Computed values

1. short-circuited metal-insulator-metal stack (metal: V(001), insulator: wurtzite Al₀.₆₇Sc₀.₃₃N(0001)), 8 cation planes thick, ordered alloy with zigzag chains of the rarer cation, bcc V strained to fit the film, single domain: r²SCAN+rVV10 (remark: not checked against measurements) mean out-of-plane polar cation-anion offset in the bulk 0.50 Å
2. filled beta-Mn-type Mo₃Ni₂N: r2SCAN lattice constant a 6.609 Å [experimental value: a = 6.634 Å (synchrotron powder X-ray diffraction)]
3. gas-phase reaction Mo(CO)5(SMe2) → Mo(CO)5 + Me2S: a collision-limit estimate on r²SCAN-D4//PBE0-D3(BJ) (remark: not checked against measurements) log10 of an upper bound on the high-pressure rate constant in s⁻¹ (200 °C) 3.7, log10 of an upper bound on the high-pressure rate constant in s⁻¹ (300 °C) 6.3, log10 of an upper bound on the high-pressure rate constant in s⁻¹ (400 °C) 8.1
4. rutile TiO2, (110) film at +2% biaxial strain, space group Ima2, the ideal rutile cell's axes a ≤ b: r²SCAN+rVV10 (remark: not checked against measurements) lattice constant a 4.607 Å, lattice constant b 4.607 Å, lattice constant c 3.010 Å, volume per formula unit 31.93 Å³, largest deviation of a cell angle from 90° 1.7 degrees
5. amorphous oxide with a metal composition of In:Ga:Zn = 1:2:1, O atom (bonded to 1 In, 1 Ga and 1 Zn; 3.23 Å from the defect) at an O vacancy (charge +2; the missing O was bonded to 3 In; nearest metals In at 2.3 Å, In at 2.5 Å, In at 2.7 Å, Ga at 3.3 Å and Ga at 3.9 Å): LAK on r²SCAN geometries (remark: such values missed their lab check; a learned potential made the glass) quadrupole coupling C_Q of ¹⁷O 5.00 MHz
6. β-Ga₂O₃(010) slab with a fluorinated surface holding 11.6 F per nm², reaction Ga* + 3 F* + 3 CH3COOH(g) → Ga vacancy + Ga(CH3COO)3(g) + 3 HF(g) at a top Ga atom (originally bonded to 3 F and 2 O), in-plane supercell area: 1.37 nm2: rev-vdW-DF2//r²SCAN+rVV10 (remark: r2SCAN+rVV10 missed its lab check on which materials etch; the surface is metastable, as it has a lower form) overall reaction energy per atom removed 3.31 eV
7. GeO₂ in the amorphous state, reaction Ge-O + H2 → Ge-H + H-O of one molecule with one Ge-O bond, for one 1.77 Å Ge–O bond chosen for its low-energy transition state, attacked Ge coordinated by 4 O, leaving O by 2 Ge, Ge–O–Ge angle 116°: PBE0-D3(BJ) on r²SCAN+rVV10 geometries (remark: a learned potential made the glass; reducing the cations instead may be far more favourable) calculated gap of the cell at Γ (at the transition state) 5.70 eV, calculated gap of the cell at Γ (in the product) 5.79 eV
8. Si2H6 adsorbed on bare monoclinic ZrO2(-111), coverage 0.75 per nm², intact: r²SCAN+rVV10 (remark: at best metastable, as a reacted form is lower in r2SCAN+rVV10) vacuum level shift on adsorption 0.28 eV
9. AlN, N-H pair (Nᵢ–Hᵢ), charge -1, spin 1/2, about Cs symmetry, nucleus: Al with 4 N at 1.76 to 1.92 Å, 1.76 Å from the atom with the most spin: DD-PBE0 on HSE06 geometries (remark: this charge is never the stable one; the sign means little, as η is near 1) quadrupole coupling eQVzz/h of ²⁷Al 9.57 MHz
10. gas-phase dissociative electron attachment e⁻ + MoCpH → MoCp⁻ + H: B2GP-PLYP-D3(BJ)//ωB97X-D3(BJ) (remark: not checked against measurements; a ground state's spin is unsure) thermochemical threshold energy at 0 K 2.23 eV
11. amorphous InGaZnO₄ with 6.9 OH per 100 Å² of surface, tricarbonyl(trimethylenemethane)ruthenium adsorbed on a full inhibitor layer of butanethiol (bound by BuSH + OH* → C4H9S* + H2O; 5.2 per nm²), 1.16 nm² periodic slab model: r²SCAN+rVV10 (remark: not checked against measurements; one patch of a glass that a learned potential made; the slab has a lower form) molecular adsorption energy (negative if bound) -0.54 eV
12. the reaction Ru(C6H6)(chd)* + O* → Ru(cyclo[CH2CHCHCHCHCH])(C6H6)* + OH* on Ru(0001) precovered with 5.0 O per nm², 1.59 nm² cell, chd: 1,3-cyclohexadiene: harmonic transition-state theory on optB88-vdW//rev-vdW-DF2 (remark: the same calculation in rev-vdW-DF2 missed its lab check on clean surfaces' barriers; may be too fast, as any rise to the separated fragments isn't counted) log10 of the forward rate constant in s⁻¹ (200 °C, per site at unit coverages) -1.8, log10 of the forward rate constant in s⁻¹ (300 °C, per site at unit coverages) 0.8, log10 of the forward rate constant in s⁻¹ (400 °C, per site at unit coverages) 2.7
13. initially bare Pd(111), after adsorbing 1.3 H per nm², 0.79 nm² cell: r²SCAN+rVV10 (remark: its electronic state is in doubt; r2SCAN+rVV10's magnetism here may be an artefact; this method missed its lab check on level shifts) work function 5.29 eV, change in work function from the unmodified surface 0.04 eV
14. hydrogenated a-SiCN containing 39 atom % H (Si₃₆N₂₂C₂₈H₅₄ supercell), reaction Si-H + NH3 → Si-NH2 + H2 of one molecule with one Si-H bond, at one 1.49 Å bond picked for a low transition state, with the attacked Si bonded to 1 H, 1 N and 2 C, and the leaving H to 1 Si, at the transition state: r²SCAN+rVV10 (remark: the glass is a bond-switching model; the highest of 2 saddles) Bader charge of the attacked Si 2.86 e, Bader charge of the leaving H -0.66 e, Bader charge of the molecule's N -1.42 e, Bader charge of the transferred H 0.48 e
15. α-cristobalite SiO2(101) with 4.9 single silanols per nm², band of the antisymmetric Hf-Cl stretch of Cl bonded to Hf (one mode per cell) at the reacting site before the step O-HfCl3* + H2S → O-HfCl2(SH)* + HCl (earlier: HfCl4 binds at O-H and loses Cl as HCl), 1.6 nm² cell: PBEsol (remark: not checked against measurements; less sure, as it couples to atoms that were held; rough, from few k-points) infrared intensity (per cell, summed over both in-plane directions) 140 km/mol
16. GaAs (F-43m) with Zn replacing 3.7% of the Ga atoms (8.1×10²⁰ cm⁻³), periodic charge-neutral doping, pristine r2SCAN lattice constants, SOC not included: TASK on r²SCAN geometries (remark: the same calculation in HSE06 missed its lab check) calculated change in the band gap on doping (between the host-like band edges) -0.039 eV
17. HfCl4 adsorbed on Ge(111), with one H on each top Ge atom, coverage 0.80 per nm², intact: r²SCAN+rVV10 net Bader charge on the adsorbate -0.06 e, vacuum level shift on adsorption 0.46 eV
18. tetragonal Al₃Nb in I4/mmm, native Al interstitial (Alᵢ), D0_22 structure: r2SCAN (remark: not checked against measurements) migration volume (in the basal plane) 3.2 Å³, Vineyard attempt frequency (in the basal plane) 3.4 THz, magnitude of the saddle's imaginary frequency (in the basal plane) 3.8 THz
19. iodine–hafnium neutral-atom pair in isolation, lowest state identified, atoms colliding head-on, vs. initial relative kinetic energy: scalar-relativistic CCSD(T) (remark: not checked against measurements) distance of closest approach (at 300 eV) 0.999 Å, distance of closest approach (at 1000 eV) 0.744 Å
20. the gas-phase reaction Sn(NHMe)4 → SnH(NHMe)3 + HN=CH2: ωB97M-V//PBE0-D3(BJ) (remark: not checked against measurements) reaction enthalpy at 298 K 109.1 kJ/mol, Gibbs energy of reaction at 298 K and 1 bar 58 kJ/mol, Gibbs energy of reaction at 500 K and 1 bar 21 kJ/mol, Gibbs energy of reaction at 700 K and 1 bar -15 kJ/mol
21. reaction Ti(NH3)Cp2* → TiCp2* + NH3* on N/Ti-terminated TiN(100): RPBE//rev-vdW-DF2 (remark: the barrier may be far too high, as the path may not begin at the reactant's lowest pose; the top lies below the separated reactants or products) activation barrier from the adsorbed reactant -0.22 eV
22. hexagonal LaMgGa in P6̄2m, r²SCAN geometry: LAK + Boltzmann transport with a constant mean free path (remark: not checked against measurements) transverse orbital magnetoresistance Δρ/ρ (averaged over three axes, with field times mean free path at 100 T nm) 3.8 %, transverse orbital magnetoresistance Δρ/ρ (averaged over three axes, with field times mean free path at 1000 T nm) 130 %, longitudinal orbital magnetoresistance Δρ/ρ (averaged over three axes, with field times mean free path at 100 T nm) 1.1 %, longitudinal orbital magnetoresistance Δρ/ρ (averaged over three axes, with field times mean free path at 1000 T nm) 15 %
23. electron-induced dipolar dissociation (DD) of an isolated BaI molecule into Ba⁺ and I⁻: PBE0-D3(BJ)//ωB97X-D3(BJ) (remark: not checked against measurements; the neutral has a lower form) thermochemical threshold energy at 0 K 5.56 eV
24. gaseous AsH2(NH2), name: aminoarsine: ωB97M-V//ωB97X-D3(BJ) (remark: not checked against measurements) vertical ionization energy 9.90 eV, adiabatic ionization energy 8.66 eV
25. hexagonal Lu₅Si₃ in P6₃/mcm, r²SCAN geometry: LAK product ρλ of resistivity and mean free path (constant mean free path, along a) 38.9 ×10⁻¹⁶ Ω m², product ρλ of resistivity and mean free path (constant mean free path, along c) 30.7 ×10⁻¹⁶ Ω m², product ρλ of resistivity and mean free path (constant mean free path, from the conductivity's mean over directions) 35.7 ×10⁻¹⁶ Ω m²
26. dissociation of adsorbed CH₃OH into adsorbed CH₂OH and adsorbed H on the Ru/Si-terminated (110) surface of CsCl-type RuSi: optB88-vdW//rev-vdW-DF2 (remark: not checked against measurements) reaction energy (each species adsorbed separately) 0.59 eV
27. amorphous HfO2 with 6.7 OH per nm², then modified (OH replaced by Cl: 0.8 per nm²), recoil ejection of Cl from the surface, kick along the outward normal to the Cl atom, which has 1 Cl-Hf bond to the surface and is outermost, 1.19 nm² cell at 0 K: r²SCAN molecular dynamics (remark: not checked against measurements; the fragment may still share charge with the slab where its flight was stopped; a learned potential made the glass) outward kinetic energy left to the Cl once it has escaped (estimated after a recoil of 6.414 eV) 0.14 eV
28. Ir/Al(111) (single adatom): transition-state theory on PBEsol (remark: the same calculation in r2SCAN+rVV10 missed its lab check on barriers; the adatom is metastable, as it's lower once it enters or rearranges the surface; the prefactor is assumed, and may be tenfold off) rate per path of exchange with a surface atom (25 °C) 3.8e+09 s⁻¹, rate per path of exchange with a surface atom (100 °C) 2.1e+10 s⁻¹, rate per path of exchange with a surface atom (250 °C) 1.6e+11 s⁻¹, rate per path of exchange with a surface atom (400 °C) 5.3e+11 s⁻¹
29. gas-phase dissociative electron attachment e⁻ + Sb(OMe) → Sb + OCH3⁻: PBE0-D3(BJ)//ωB97X-D3(BJ) (remark: not checked against measurements) thermochemical threshold energy at 0 K 1.01 eV
30. amorphous indium zinc oxide with an atomic In:Zn ratio of 1:5, H atom (neighbours In at 1.74 Å (which has 4 O), In at 2.35 Å (4 O); nearest O at 2.85 and 2.97 Å) at an O vacancy holding two H (charge 0; as two H on metals; the missing O was bonded to 3 In; nearest metals In at 2.0 Å, In at 2.3 Å, In at 2.8 Å, Zn at 3.5 Å and Zn at 3.6 Å): HSE06 on r²SCAN geometries (remark: such values missed their lab check, which had only other elements; a learned potential made the glass) quadrupole coupling C_Q of ²H 0.064 MHz, field-gradient asymmetry η 0.12
31. zinc-blende GeSi, B atom occupying a Ge lattice site (BGe), ordered host, 1×10²⁰ defects per cm³ in charge state -1, excluding free-carrier scattering: PBEsol (partly with r²SCAN force constants) + T-matrix and Boltzmann transport (remark: the same calculation in r2SCAN missed its lab check on dopants that give free carriers; the real, disordered material conducts heat much less well) lattice thermal conductivity at 300 K (free paths limited by boundaries to 20 nm) 7.35 W/(m K), lattice thermal conductivity at 300 K (free paths limited by boundaries to 100 nm) 16.0 W/(m K), lattice thermal conductivity at 300 K (free paths limited by boundaries to 1000 nm) 34.7 W/(m K)
32. hydroxyl-terminated α-Al₂O₃(0001) (15.3 μ-OH/nm²), band of the bend of OH bonded to two Al (the lower in wavenumber of 2 such; 2 modes per cell) at the reacting site before the step O-H* + SiH2Cl2 → O-SiH2Cl* + HCl, slab model with a cell area of 1.4 nm²: PBEsol (remark: such values missed their lab check in r2SCAN+rVV10; less sure, as it couples to atoms that were held) harmonic wavenumber (intensity-weighted mean) 766 cm-1